{"formula": "trigonal SrHfV₂O₈", "sg": "P3̄m1, no. 164", "case": "neutral vanadium self-interstitial, 36-atom simulation cell", "xc": "HSE06", "remark": "doubtful", "calculated largest gap near E_F [eV]": 2.163}
{"formula": "monoclinic Zn₆S₅Se", "sg": "Cm, no. 8", "case": "I_S (site 3 of 5), site fraction 1/15", "xc": "vdW-DF3-opt1", "calculated largest gap near E_F [eV]": 1.230, "calculated energy of the lowest unoccupied state relative to the highest occupied state [eV]": 0.000}
{"formula": "orthorhombic Ca₂MnWN₄", "sg": "Pmn2₁, no. 31", "case": "V_N[0] (site 2 of 3), 32-atom simulation cell", "xc": "r²SCAN50", "remark": "doubtful", "calculated largest gap near E_F [eV]": 2.671}
{"formula": "triclinic NaBH₃", "sg": "P1̄, no. 2", "case": "K_Na, site fraction 1/12", "xc": "HSEsol", "calculated largest gap near E_F [eV]": 5.725, "calculated energy of the lowest unoccupied state relative to the highest occupied state [eV]": 5.725}
{"formula": "tetragonal ordered Ga₀.₇₅Al₀.₂₅Sb", "sg": "P4̄m2, no. 115", "case": "In_Ga (site 1 of 2), site fraction 1/12", "xc": "DD-RSH-CAM", "calculated largest gap near E_F [eV]": 0.859, "calculated energy of the lowest unoccupied state relative to the highest occupied state [eV]": 0.859}
{"formula": "tetragonal MgAg₂SnSe₄", "sg": "I4̄, no. 82", "xc": "LDA+SOC", "remark": "doubtful", "calculated largest gap near E_F [eV]": 0.383}
{"formula": "H2MoO3Cl2", "sg": "Pmn21", "case": "Nb substituting for Mo, 1 in 4", "xc": "HSE06", "remark": "doubtful", "calculated largest gap near E_F [eV]": 1.621}
{"formula": "monoclinic SrH₄O₂Cl₂", "sg": "C2/c, no. 15", "xc": "rVV10", "calculated largest gap near E_F [eV]": 4.876, "calculated energy of the lowest unoccupied state relative to the highest occupied state [eV]": 4.876}
{"formula": "Ba2ZnAs2", "sg": "C2/c", "xc": "HSE06", "calculated largest gap near E_F [eV]": 1.170, "calculated energy of the lowest unoccupied state relative to the highest occupied state [eV]": 1.170}
{"formula": "cubic Cs₂RbFeF₆", "sg": "Fm3̄m, no. 225", "xc": "HSE06", "calculated largest gap near E_F [eV]": 5.261, "calculated energy of the lowest unoccupied state relative to the highest occupied state [eV]": 5.261, "max. atomic spin moment m_s [μ_B]": 4.268}
{"formula": "trigonal CdHg₂Zn₃S₆", "sg": "P3m1, no. 156", "case": "Cdᵢ[0], 48-atom simulation cell", "xc": "DD-PBE0", "calculated largest gap near E_F [eV]": 0.940, "calculated energy of the lowest unoccupied state relative to the highest occupied state [eV]": 0.940}
{"formula": "YScN2", "sg": "C2/m", "case": "neutral Y-on-Sc antisite (site 2 of 2), 32-atom cell", "xc": "r2SCAN", "calculated largest gap near E_F [eV]": 0.469, "calculated energy of the lowest unoccupied state relative to the highest occupied state [eV]": 0.469}
{"formula": "trigonal SrSiV₂O₈", "sg": "P3̄, no. 147", "case": "Cuᵢ[0], 36-atom simulation cell", "xc": "r²SCAN+D3(BJ)", "calculated largest gap near E_F [eV]": 1.816, "calculated energy of the lowest unoccupied state relative to the highest occupied state [eV]": 0.000}
{"formula": "trigonal CsCu₃O₂", "sg": "P3̄m1, no. 164", "case": "Pt_Cu, 5.56% Pt substitution", "xc": "r²SCAN+rVV10", "remark": "doubtful: the moment doesn't fit the electron count, so bands are partly filled on this k-mesh", "calculated largest gap near E_F [eV]": 1.439, "calculated energy of the lowest unoccupied state relative to the highest occupied state [eV]": 0.000}
{"formula": "Hg3Zn5S6Se2", "sg": "P3m1", "case": "Ga substituting for Hg (site 3 of 3), 1 in 9", "xc": "HSE06", "calculated largest gap near E_F [eV]": 0.214, "calculated energy of the lowest unoccupied state relative to the highest occupied state [eV]": 0.000}
{"formula": "monoclinic In₄Ga₂P₅As", "sg": "Cm, no. 8", "case": "V_In[0] (site 1 of 4), 36-atom simulation cell", "xc": "AK13", "remark": "doubtful: the moment doesn't fit the electron count, so bands are partly filled on this k-mesh", "calculated largest gap near E_F [eV]": 0.588, "calculated energy of the lowest unoccupied state relative to the highest occupied state [eV]": 0.000}
{"formula": "cubic YRhZn₄", "sg": "F4̄3m, no. 216", "xc": "HSE06", "calculated largest gap near E_F [eV]": 0.484, "calculated energy of the lowest unoccupied state relative to the highest occupied state [eV]": 0.484}
{"formula": "wolframite-type MgWO4", "sg": "P2/c", "case": "Re substituting for W, 1 in 4", "xc": "DD-r²SCANH", "remark": "doubtful", "calculated largest gap near E_F [eV]": 2.831, "experimental value": "MgWO4 (P2/c): optical gap 4.17 eV (at an unstated temperature, by ultraviolet–visible spectroscopy, on a sample made by solid-state reaction)"}
{"formula": "rhombohedral In₄Ga₃As₆Sb", "sg": "R3m, no. 160", "xc": "LC-ωPBE", "calculated largest gap near E_F [eV]": 4.155, "calculated energy of the lowest unoccupied state relative to the highest occupied state [eV]": 4.155}
{"formula": "Ga7AlTe2Se6", "sg": "P3m1", "case": "In substituting for Ga (site 3 of 7), 1 in 28", "xc": "HSE06+D3(BJ)", "calculated largest gap near E_F [eV]": 1.308, "calculated energy of the lowest unoccupied state relative to the highest occupied state [eV]": 1.308}
{"formula": "tetragonal In₅AlSb₆", "sg": "P4̄m2, no. 115", "case": "V_In[0] (site 1 of 3), 24-atom simulation cell", "xc": "HSE06", "calculated largest gap near E_F [eV]": 0.430, "calculated energy of the lowest unoccupied state relative to the highest occupied state [eV]": 0.000}
{"formula": "monoclinic AcYTl₂Se₄", "sg": "P2/m, no. 10", "xc": "HSE06", "calculated largest gap near E_F [eV]": 2.077, "calculated energy of the lowest unoccupied state relative to the highest occupied state [eV]": 2.077}
{"formula": "triclinic Ca₂CrN₃", "sg": "P1̄, no. 2", "xc": "B3PW91", "calculated largest gap near E_F [eV]": 2.400, "calculated energy of the lowest unoccupied state relative to the highest occupied state [eV]": 2.400}
{"formula": "eulytite (bismuth orthosilicate)", "case": "Au_Bi, site fraction 1/8", "xc": "HSE06", "calculated largest gap near E_F [eV]": 2.830, "calculated energy of the lowest unoccupied state relative to the highest occupied state [eV]": 2.830, "experimental value": "undoped Bi4Si3O12 (I-43d): optical gap 4.35 eV (single crystal, transmission cut-off wavelength)"}
{"formula": "monoclinic FeSO₄F", "sg": "C2/c, no. 15", "case": "Cl_O (site 1 of 2), site fraction 1/16", "xc": "LDA+U", "remark": "not the ground state", "calculated largest gap near E_F [eV]": 1.455, "calculated energy of the lowest unoccupied state relative to the highest occupied state [eV]": 0.000}
{"formula": "orthorhombic chromium antimony triselenide", "sg": "Pnma, no. 62", "case": "Hg_Sb, site fraction 1/8", "xc": "HSE06", "calculated largest gap near E_F [eV]": 0.835, "calculated energy of the lowest unoccupied state relative to the highest occupied state [eV]": 0.000, "total magnetic moment per cell [μ_B]": 23, "max. atomic spin moment m_s [μ_B]": 3.221, "experimental value": "undoped CrSbSe3 (Pnma): band gap 0.7 eV (polycrystal, resistivity against temperature)"}
{"formula": "monoclinic ordered In₀.₃₇₅Al₀.₆₂₅N", "sg": "Cm, no. 8", "case": "Mg_Al (site 4 of 5), site fraction 1/10", "xc": "LDA", "calculated largest gap near E_F [eV]": 1.706, "calculated energy of the lowest unoccupied state relative to the highest occupied state [eV]": 0.000}
{"formula": "sillimanite (Al₂SiO₅)", "case": "C_O (next to 1 Al and 1 Si), site fraction 1/20", "xc": "PBEsol", "calculated largest gap near E_F [eV]": 1.312, "calculated energy of the lowest unoccupied state relative to the highest occupied state [eV]": 1.312, "experimental value": "undoped Al2SiO5 (Pnma): band gap 9.1 eV (single crystal, XPS valence edge plus core-level electron energy loss onset)"}
{"formula": "orthorhombic CaAg₂GeF₈", "sg": "Cmmm, no. 65", "case": "V_F[0] (3-fold site), 24-atom simulation cell", "xc": "WC", "calculated largest gap near E_F [eV]": 0.674, "calculated energy of the lowest unoccupied state relative to the highest occupied state [eV]": 0.000}
{"formula": "NiAs-type magnesium telluride", "sg": "P6₃/mmc, no. 194", "case": "Cl_Te, site fraction 1/36", "xc": "r2SCAN", "calculated largest gap near E_F [eV]": 1.507, "calculated energy of the lowest unoccupied state relative to the highest occupied state [eV]": 0.000, "experimental value": "undoped MgTe (phase not stated): band gap 3.49 eV"}
{"formula": "rhombohedral rubidium hydrosulfide", "sg": "R3m, no. 160", "case": "Sᵢ[0], 36-atom simulation cell", "xc": "HSE06", "calculated largest gap near E_F [eV]": 3.904, "calculated energy of the lowest unoccupied state relative to the highest occupied state [eV]": 3.904}
{"formula": "AgNCO", "sg": "P21/m", "case": "neutral C vacancy, 32-atom cell", "xc": "HSE06+D3(BJ)", "remark": "doubtful", "calculated largest gap near E_F [eV]": 1.943}